Task: estimate the PET-OMAD-S+D3(BJ) (machine-learned potential) result for Bi2SeTe2 (space group R3m) (remark: without LO-TO splitting).
Answer: ω_max(Γ) 155 cm^-1
In the lab, Bi2SeTe2 (ordered tetradymite, quintuple layers Te-Bi-Se-Bi-Te, R-3m) shows a highest zone-centre phonon of 154.6 cm⁻¹ (single crystal, 10 K, Raman scattering).

Q: What does LDA give for Nb2Cs2I3Br3 (space group Amm2)?
A: The a-axis lattice constant is 5.750 Å, the cell parameter along the b axis is 7.988 Å, the lattice constant c is 14.08 Å, the ρ is 5.504 g/cc, the average nearest-neighbour interatomic distance is 2.865 Å and the shortest Br–neighbor distance in the first coordination shell is 2.670 Å.